First-principles data

r²SCAN run on Ti2SrO5 (Pmmn) finished: calculated energy gap = 3.57 eV
r²SCAN run on Ba2CdNbO6 (Fm-3m) finished: transport spin polarisation Pt (negative for minority spin) = -96 %, lowest plasma frequency ωp along any direction = 2.49 eV, ħω_p (largest principal component) = 2.49 eV, resistivity scaling figure of merit ρ0 × λ = 31.3 10⁻¹⁶ Ω m², best-axis resistivity scaling figure of merit ρ0 × λ = 31.3 10⁻¹⁶ Ω m², ρ0λ along the worst transport axis = 31.3 10⁻¹⁶ Ω m²
r²SCAN run on ScSbO4 (P-421m) finished: enthalpy of formation = -2.55 eV per atom
r2SCAN+DMFT at 600 K with a fixed double counting run on Co2MnZrAs2 (I-42d), double counting: fixed, bands: r2scan, kelvin: 600 finished: sensitivity of the electrical resistivity to a factor-of-ten decrease in the assumed scattering rate = 0.00 %, DMFT power factor in the paramagnetic state at 600 K = 2.9 μW/(cm K²), κel (DMFT, PM phase, T = 600 K) = 2.2 W/(m K)
r²SCAN run on Ir3La6O (Cmc21) finished: cell volume per atom = 28.3 A^3/atom
r²SCAN run on BiLa3O3 (C2/c) finished: enthalpy of formation = -3.07 eV per atom
r2SCAN+U run on MnCuGd2O6 (P21/c) finished: cell volume per atom = 11.3 A^3/atom
r2SCAN+rVV10 run on Sc2Te2Se (R-3m) finished: enthalpy of formation = -1.55 eV per atom
HSE06 run on SnO2 (stannic oxide) (Pbca) finished: calculated energy gap = 3.08 eV [expt.: SnO2 (rutile, P42/mnm): band gap = 3.8 eV (powder, UV-vis-NIR diffuse reflectance)]
r²SCAN run on (100) GaZn2Nb surface (P42/mmc) finished: surface energy = 1.94 J/m²
r²SCAN run on Ni2In3SnO8 (C2/m) finished: mass density = 6.70 g/cc, energy above the lowest-energy combination of other phases = 98 meV/atom, E_coh = 4.58 eV per atom, D(EF) = 0.15 per eV per atom
r²SCAN run on Lu3Tm5O12 (R-3), temperature: 300 finished: largest principal value of the r2SCAN BTE lattice thermal conductivity tensor at 300 K = 13.89 W/(m K), Tr(κL)/3 of the isotopically pure material at 300 K (BTE, r2SCAN functional) = 13.43 W/(m K), four-phonon contribution to the total scattering rate of heat-carrying phonons at 300 K (BTE, r2SCAN) = 2.4 %, MFP below which phonons contribute 50% of κ_lat at 300 K (r²SCAN, BTE) = 126.6 nm, phononic thermal conductivity κph parallel to the crystallographic a axis at 300 K from the BTE at the r2SCAN level = 13.19 W/(m K), BTE-calculated b-direction phonon thermal conductivity κph at 300 K in r2SCAN = 13.19 W/(m K)
r²SCAN run on CdCa3O4 (I4/mmm) finished: rigidity modulus = 75 GPa, elastic modulus (E) = 186 GPa
r2SCAN+rVV10 run on Ba2Ca2Sb2O (I4/mmm) finished: mean LO-phonon energy ELO = 25 meV, total (electronic + ionic) dielectric constant used for polaron modeling = 19.7
r2SCAN+DMFT at 600 K with no U on the anions, paramagnetic, from the conductivity under 0.5 eV run on VO2 (vanadium dioxide) (Pbcn), double counting: following, bands: r2scan, kelvin: 600, wavelength: 633 finished: effective plasma frequency ωp from the DMFT optical spectral weight below 0.5 eV = 2.83 eV
Boltzmann equation in PET-OMat, on a structure that the potential relaxed and DFT didn't run on BeCr2O4 (beryllium chromite) (Pnma), temperature: 600 finished: proportion of lattice thermal conductivity due to interband phonon tunnelling at 600 K (Boltzmann transport, machine-learned interatomic potential) = 3.22 %, fractional four-phonon scattering rate Γ4/Γ_tot of heat-carrying phonons at 600 K from the Boltzmann transport equation (BTE) using an ML interatomic potential = 3.9 %, phonon mean-free-path at a normalised accumulated thermal conductivity of 0.5 at 600 K (Peierls–Boltzmann equation, ML interatomic potential) = 41.8 nm, lattice thermal conductivity along the a axis at 600 K from the Boltzmann transport equation with a machine learning interatomic potential = 15.64 W/(m K), κL along b at 600 K (BTE, MLIP) = 19.76 W/(m K), lattice thermal conductivity along the c axis at 600 K (BTE, MLIP) = 18.90 W/(m K)
PBEsol+U, on the structure from r2SCAN+U run on Mn2NbP12 (C2/c) finished: high-frequency relative permittivity = 19.87
r²SCAN run on Pt3Si4 (Pnma) finished: transport spin polarisation Pt (negative for minority spin) = 0.00 %, lowest plasma frequency ωp along any direction = 2.81 eV, ħω_p (largest principal component) = 4.30 eV, resistivity scaling figure of merit ρ0 × λ = 25.4 10⁻¹⁶ Ω m², best-axis resistivity scaling figure of merit ρ0 × λ = 16.7 10⁻¹⁶ Ω m², ρ0λ along the worst transport axis = 39.4 10⁻¹⁶ Ω m²
r2SCAN+rVV10 run on KAsS2 (Cc) finished: mass density = 2.71 g/cc, energy above the lowest-energy combination of other phases = -26 meV/atom, E_coh = 3.32 eV per atom
r2SCAN+rVV10 run on LaOI (lanthanum oxyiodide) (Imm2) finished: cell volume per atom = 27.6 A^3/atom [expt.: LaOI (P4/nmm): volume = 26.12 Å³/atom (diffraction)]
r2SCAN+rVV10 run on (0001) BiGeTe3 surface (R-3) finished: surface energy = 0.14 J/m²
r²SCAN run on In10CdCo5 (Pm) (remark: the magnetic order is undecided) finished: net spin moment = 0.31 μB/atom
r²SCAN run on Ru7Hf4As6 (Amm2) finished: bulk modulus B0 = 190 GPa
PBEsol run on (110) IrMo6Si surface (Pm-3) finished: surface energy = 3.24 J/m²
r2SCAN+U run on RbCoMn2O6 (P-31m), temperature: 300 (remark: without scattering by spins) finished: phonon thermal conductivity κph in the direction where it is highest, from the Boltzmann equation with r2SCAN+U at 300 K = 38.91 W/(m K), average lattice thermal conductivity of the isotopically pure crystal at 300 K (BTE, r2SCAN+U) = 26.62 W/(m K), lattice thermal conductivity along the a axis at 300 K from the Boltzmann transport equation with r2SCAN+U = 38.91 W/(m K), lattice thermal conductivity along the b axis at 300 K (BTE, r2SCAN+U) = 38.91 W/(m K), c-axis lattice thermal conductivity at 300 K from the Boltzmann transport equation with r2SCAN+U = 1.90 W/(m K)
r²SCAN run on Al3V8B11O33 (R32) finished: mass density = 3.93 g/cc, energy above the lowest-energy combination of other phases = 24 meV/atom, E_coh = 6.52 eV per atom
r²SCAN run on ScCaB3O7 (Cmm2) finished: cell volume per atom = 8.8 A^3/atom
r²SCAN run on Ti8N7 (Fmmm) finished: enthalpy of formation = -1.87 eV per atom
r2SCAN+rVV10 run on ThOSe (P4/nmm) finished: bulk modulus B0 = 130 GPa
r2SCAN+rVV10 run on GaSiSe (R-3m) finished: net spin moment = 0.00 μB/atom
PBE0 run on fluorite-type radium fluoride finished: static dielectric constant κ = 8.3
r2SCAN+rVV10 run on HfMg2B6 (P6/mmm) finished: cell volume per atom = 9.7 A^3/atom